First-principles data

* half-Heusler NbCoSb (space group F-43m), +1.6% biaxial strain in the (001) plane: r2SCAN mean magnitude of the group velocity on the Fermi surface 2.150 10⁵ m/s, strain energy E$_{s}$ 8.145 meV/atom, average in-plane normal stress (+ tensile, − compressive) 4.643 GPa
* rutile GeO$_{2}$, +2% biaxial strain in the (001) plane: PBEsol cell volume per atom 9.8 A^3/atom; vs experiment: unstrained GeO2 (P42/mnm): volume 9.21 Å³/atom (diffraction)
* Pb3C2Ge (space group Cmc21): TPSS computed bandgap 0.00 eV
* RuZrBa$_{2}$O$_{6}$ (space group Fm$\bar{3}$m), at 1.5 GPa: PBEsol cell volume per atom 13.4 A^3/atom
* Mg2LaNi9 (space group R-3m): PET-OMat-S (machine-learned potential) ΔE$_{f}$ -0.25 eV atom⁻¹
* NaCl-type InP: PBEsol density of electronic states g(E) within roughly 0.2 eV on either side of the Fermi level 0.524 states/eV per atom, mean magnitude of the group velocity on the Fermi surface 7.479 10⁵ m/s, relative energy vs. the sphalerite-type polymorph 176.9 meV/atom
* CaMnPBr (space group P4/mmm): PBEsol (remark: not the ground state) crystallographic density D$_{x}$ 3.866 g/cc, ⟨d$_{NN}$⟩ 2.649 Å, a-axis lattice constant 4.085 Å, unit cell dimension c 5.299 Å, average nearest-neighbor distance at the 6-coordinate P site 2.809 Å
* NbTiO$_{4}$ (space group I$\bar{4}$m2), +2.4% biaxial strain in the (001) plane: PBE (001) out-of-plane strain -3.401 %
* ordered Ba$_{0.5}$Sr$_{0.5}$TiO$_{3}$ (space group I4mm), +2.4% biaxial strain in the (001) plane, other dimensions held: PBEsol CBM effective mass 0.61 m₀
* ZrSiC2 (space group P3m1): GLLB-SC (remark: doubtful) harmonic mean of the directional hole effective masses 1.284 m₀
* Ba10InAl10Bi (space group Pmm2), +2.4% biaxial strain in the (001) plane: r2SCAN a-axis lattice constant 6.220 Å, lattice parameter b 11.55 Å, unit cell dimension c 10.43 Å, crystallographic density D$_{x}$ 4.358 g/cc, ⟨d$_{NN}$⟩ 3.189 Å, minimum first-shell coordination distance d$_{min}$ of Bi 3.544 Å
* PbSe, sheet: LDA CBM depth below vacuum 3.46 eV
* ordered PbZr$_{0.5}$Ti$_{0.5}$O$_{3}$ (space group Pmm2): r2SCAN computed bandgap 2.74 eV
* ScNbO4 (space group P-4m2), on the lattice of YNbO4: MACE-MPA-0 (machine-learned potential) lowest zone-center optical phonon frequency (negative if imaginary) -157.3 cm⁻¹
* ZrReS3Te (space group P3m1): SevenNet-0 (machine-learned potential) (remark: doubtful: it includes the strain energy of another functional's geometry) ΔE$_{f}$ -0.59 eV atom⁻¹
* ordered Ge$_{0.5}$Sn$_{0.5}$S$_{2}$, sheet, on the lattice of GeSnSe4: PBE+D3(BJ) computed E$_{g}$^dir 1.193 eV
* PbCs$_{2}$GeI$_{6}$ (space group P4/mmm): PBE a-axis lattice constant 6.240 Å, unit cell dimension c 12.40 Å, crystallographic density D$_{x}$ 4.494 g/cc, ⟨d$_{NN}$⟩ 3.307 Å
* GeC (space group P3m1), -4.5% biaxial strain in the (0001) plane: r2SCAN+D3(BJ) lowest zone-center optical phonon frequency (negative if imaginary) 59.37 cm⁻¹, average high-frequency dielectric constant 7.218, n$_{∞}$ (orientational average) 2.687, optical anisotropy Δn (n$_{e}$ − n$_{o}$) 0.167
* K3NbO8 (space group I-42m): r2SCAN+D3(BJ) (remark: doubtful: it includes the strain energy of another functional's geometry) ΔE$_{f}$ -1.57 eV atom⁻¹
* ferroelectric NaNO$_{2}$, +2% uniaxial strain along [010], other dimensions held: PBEsol+D3 CBM effective mass 2.99 m₀
* SnTiBa$_{4}$O$_{8}$ (space group C2/m): rigid-ion Morse (force field) Hill-averaged shear modulus G$_{H}$ 46.92 GPa, E$_{VRH}$ 121.9 GPa, Hill-averaged Poisson ratio 0.299, polycrystalline longitudinal sound velocity 5.091 km/s, S-wave velocity of the polycrystalline material 2.724 km/s, Θ$_{D}$ (elastic) 360.7 K
* LuGaAl2S6 (space group R3): PBE ΔE$_{f}$ -1.10 eV atom⁻¹
* wurtzite ZnS, +1.6% uniaxial strain along [11-20]: HSE06@PBE computed bandgap 3.40 eV; vs experiment: unstrained ZnS (2H, P63mc): band gap 3.91 eV (2 K, gap at Gamma)
* Ag$_{4}$Co (space group P$\bar{1}$): PBEsol ΔE$_{f}$ 0.28 eV atom⁻¹
* ordered Sr$_{0.5}$Ca$_{0.5}$Hf$_{0.5}$Zr$_{0.5}$O$_{3}$ (space group F$\bar{4}$3m), at 3 GPa: HSE06@PBE computed bandgap 5.42 eV
* Ge$_{3}$C (space group P$\bar{6}$m2): PBE ΔE$_{f}$ 0.58 eV atom⁻¹
* HgSe (space group F-43m), on the lattice of HgS: PBE polycrystalline longitudinal sound velocity 3.217 km/s, S-wave velocity of the polycrystalline material 0.941 km/s, Θ$_{D}$ (elastic) 106.4 K; vs experiment: unstrained HgSe (F-43m): Debye temperature 151 K (from elastic constants, 10 MHz pulse-echo elastic constants)
* B2 PtSc (space group Pm$\bar{3}$m): LDA elastic stiffness constant C$_{44}$ 61.35 GPa, Hill-averaged Poisson ratio 0.374, polycrystalline longitudinal sound velocity 4.351 km/s, S-wave velocity of the polycrystalline material 1.950 km/s, Θ$_{D}$ (elastic) 255.1 K; vs experiment: Debye temperature 227 K (CsCl type, calorimetric, extrapolated to 0 K)
* Al$_{2}$Pt (space group I4/mmm), -2% biaxial strain in the (001) plane: LDA density of electronic states g(E) within roughly 0.2 eV on either side of the Fermi level 0.230 states/eV per atom, mean magnitude of the group velocity on the Fermi surface 9.751 10⁵ m/s
* Cu$_{2}$SbBr (space group R$\bar{3}$m): TPSS computed bandgap 0.00 eV
* Ba2SnTiO6 (space group P4mm): PBE+U energy difference ΔE with respect to the Amm2 phase -3.53 meV/atom
* NaTl-type LiCd (space group Fd-3m): PET-OMAD-S (machine-learned potential) cell volume per atom 18.0 A^3/atom